Simulation summary

With SevenNet-0 (machine-learned potential), we obtain for CdZn5S3Se3 (space group Cm, #8) (remark: without LO-TO splitting) a highest Γ-point phonon frequency of 274 cm^-1.

Calculations on ordered Ga0.5AlIn0.5O3 (space group Cm, #8) (+2% biaxial strain in the (001) plane, other dimensions held) with HSE06@PBE yield a calculated smallest valence-to-conduction band gap at the same k-point of 3.618 eV.

With AM05, we obtain for Ba2Mn2Sb2O (space group P63/mmc, #194) (+1% biaxial strain in the (0001) plane) a magnetic moment per atom of 1.37 μ_B/atom.

With DFT-PBE, we obtain for CdZn3S2Te2 (space group Cmm2) (+1% uniaxial strain along [001]) a CBM effective mass of 0.09 mₑ.

With MACE-MPA-0 (machine-learned potential), we obtain for ScInO3 (space group Cc, #9) a volume of 12.2 Å^3/atom.

With DFT-PBEsol, we obtain for GaAlN2 (space group Pmn21) (at 6 GPa) an a-axis lattice constant of 3.117 Å, a cell parameter along the b axis of 5.395 Å, a cell length c of 5.042 Å, a density ρ of 4.885 g cm⁻³, a mean distance to the closest neighbouring atom of 1.884 Å and a shortest bond length from N to its first coordination sphere of 1.868 Å.

Calculations on BiGaO3 (space group P63/mmc) with SevenNet-l3i5 (machine-learned potential) yield a G_VRH of 44.76 GPa, a Hill-averaged Young's modulus of 122.0 GPa, a C11 of 183.8 GPa, a C12 of 122.1 GPa, a C13 of 133.9 GPa and a C33 of 194.2 GPa.

With DFT-HSE06, we obtain for ordered PbS0.4Se0.6 (space group C2/m, #12) a calculated band gap of 0.87 eV.

With DFT (LDA), we obtain for CaMoS2Cl (space group I-4m2, #119) an a-axis lattice constant of 3.822 Å, a cell length c of 15.58 Å, a density ρ of 3.438 g cm⁻³, a mean distance to the closest neighbouring atom of 2.435 Å, a shortest bond length from S to its first coordination sphere of 2.261 Å and a maximum distance from S to its first-shell neighbors of 2.261 Å.

Calculations on fluorite CaF2 (+1% biaxial strain in the (111) plane) with DFT-PBE yield a hole conductivity effective mass (directional harmonic mean) of 1.869 mₑ, an energy relative to the unstrained structure of 1.022 meV atom⁻¹ and a mean biaxial stress (tension positive) of 1.151 GPa.

Calculations on IrCo2Pt (space group C2/m) (+1% biaxial strain in the (001) plane) with DFT-PBEsol yield a maximum distance from Pt to its first-shell neighbors of 2.672 Å and a lattice strain perpendicular to the (001) planes of -0.753 %.

With DFT-PBEsol, we obtain for Na6SiWO8 (space group P2, #3) (-1% biaxial strain in the (100) plane) (remark: doubtful) a CBM effective mass of 3.20 mₑ.

Calculations on ordered Sn1.5Ge0.5SiN4 (space group Imm2, #44) (-2.4% biaxial strain in the (010) plane) with DFT-PBEsol yield an a-axis lattice constant of 5.832 Å, a cell parameter along the b axis of 6.152 Å, a cell length c of 8.289 Å, a density ρ of 6.666 g cm⁻³, a mean distance to the closest neighbouring atom of 1.925 Å and a shortest bond length from Si to its first coordination sphere of 1.841 Å.

With DFT-PBE, we obtain for V6AlSb (space group Pm-3, #200) (on the lattice of V6AlAs) a density of states within about 0.2 eV of the Fermi energy of 1.424 states/eV per atom, a spin polarization near the Fermi level of -12.69 % and a largest on-site spin moment of 0.106 Bohr magnetons.

With PW91, we obtain for diamond (C) a calculated band gap of 4.20 eV. As measured, it has a band gap of 5.4 eV (diamond, 298 K).

With DFT-r2SCAN, we obtain for TaNbP2 (space group P-6) a density of states within about 0.4 eV of the Fermi energy of 0.374 states/eV per atom.

Calculations on B1 MgO (+0.8% biaxial strain in the (111) plane) with DFT-PBEsol yield an energy relative to the unstrained structure of 1.433 meV atom⁻¹ and a mean biaxial stress (tension positive) of 3.021 GPa.

Calculations on alpha-MoSi2 with DFT-PBE yield a volume of 13.6 Å^3/atom. In the lab, it shows a volume of 13.42 Å³/atom (diffraction).

Calculations on δ-TiCu (+3.6% uniaxial strain along [100], other dimensions held) with DFT-r2SCAN yield a lowest Γ-point phonon frequency excluding acoustic modes (imaginary reported as negative) of 193.2 cm^-1.

With DFT-PBEsol, we obtain for ordered Ge0.75Si0.25O2 (space group Imm2, #44) a volume of 9.3 Å^3/atom.

With GLLB-SC, we obtain for TaNbO5 (space group Pm, #6) (-1% uniaxial strain along [001]) a calculated smallest valence-to-conduction band gap at the same k-point of 4.590 eV.

Calculations on ErAgOS (space group I-4m2, #119) with SevenNet-0 (machine-learned potential) yield an E_f of -1.54 eV atom⁻¹.

With TASK, we obtain for Cd6S5Se (space group P3m1) a CBM effective mass of 0.20 mₑ.

With revTPSS, we obtain for LiPd (space group P-6m2) a volume of 13.6 Å^3/atom. Measurements on LiPd (P-6m2) find a volume of 13.85 Å³/atom (diffraction).